According to r2SCAN+rVV10, BaSiF6 in R-3m has a volume of 13 Å³/atom. Measurements on it find a volume of 13.08 Å³/atom (diffraction).

At the HSE06 level, Sn4AuCs5 in P-4m2, #115 shows a theoretical band gap of 0.7 eV.

At the r2SCAN+U level, V2MnRb2O7 in P4_2/mnm, #136 shows a theoretical least direct gap of 2.74 eV.

According to HSE06, Ca2BaF6 in I4/mmm, #139 has a theoretical least direct gap of 8.52 eV.

According to r2SCAN+rVV10, Ca2AsCl in R-3m, #166 has a volume of 26 Å³/atom.

At the r2SCAN+U level, RuNiLaNaO6 in P2_1, #4 shows an energy of formation of -2.0 eV/atom.

At the r2SCAN level, Eu2InN in R-3m shows a density of 7.51 g/cm³, an energy above competing phases of 88 meV/atom, a cohesive energy of 3.72 eV/atom and a states at Fermi level of 1.54 per eV per atom.

According to r2SCAN+U, UYSr2O6 in P2_1/c, #14 (remark: the magnetic order is undecided) has a largest atomic moment of 0.90 μB, a magnetisation of 0.08 T and a lead of parallel spins over the best other order of 0.0 meV per magnetic atom.

At the r2SCAN+rVV10 level, V2O4H in Pm, #6 shows a largest atomic moment of 1.24 μB, a magnetisation of 0.57 T, a size of the spin polarisation at Fermi level of 100 % and a lead of parallel spins over the best other order of 63 meV per magnetic atom.

At the r2SCAN level, Li5OCl3 in P4/nmm, #129 (NSP calculation) shows a volume of 14 Å³/atom.

At the r2SCAN level, GdRu4Ge4Sb2 in I-42m shows a shear modulus of 46 GPa and a Young's modulus of 126 GPa.

At the G0W0 with spin-orbit coupling level, TaLiRb2O4 in Cmc2_1, #36 shows a theoretical band gap of 6.5 eV.

According to r2SCAN, Sc6Hg2B in P-3m1 has a shear modulus of 38 GPa and a Young's modulus of 97 GPa.

At the r2SCAN level, CoCsO3 in P6_3/mmc, #194 shows a volume of 16 Å³/atom.

At the r2SCAN+rVV10 level, ordered GdGa0.5Al0.5O3 in R-3, #148 shows a largest atomic moment of 6.86 μB, a magnetisation of 0.00 T and a lead of parallel spins over the best other order of -2 meV per magnetic atom.

At the r2SCAN level, Ga2ZnBa2Si in P-6m2, #187 shows a net moment of 0.0 μB/atom.

According to r2SCAN, PdBaSi3 in I-4m2, #119 has an energy of formation of -0.4 eV/atom.

At the r2SCAN level, Y2Co7 in R-3m shows a largest atomic moment of 1.88 μB, a magnetisation of 0.92 T and a size of the spin polarisation at Fermi level of 65 %. In the lab, Y2Co7 (phase not stated) shows a saturation moment per atom of 0.822 μB.

At the r2SCAN level, rhombohedral titanous fluoride shows an energy of formation of -3.6 eV/atom. Measurements on it find a formation enthalpy of -1435.5 kJ/mol (298.15 K).

At the PBE level, AuAsO4 in C2/c, #15 shows a density of 5.58 g/cm³, an energy above competing phases of -80 meV/atom and a cohesive energy of 3.81 eV/atom.

According to HSE06, CrNbI6 in P-31m has a theoretical least direct gap of 0.87 eV.

At the r2SCAN+rVV10 level, plumbous bromide in P4/nmm, #129 shows a density of 6.70 g/cm³ and a cohesive energy of 2.99 eV/atom. Measurements on PbBr2 (Pnma) find a density of 6.67 g/cm³ (given as specific gravity) and a cohesive energy of 2.4 eV per atom.

According to r2SCAN, Sc2PbS4 in Pnma, #62 has a theoretical least direct gap of 2.04 eV.

At the r2SCAN+rVV10 level, CoCO2Br2 in I-42d, #122 shows a theoretical band gap of 1.9 eV.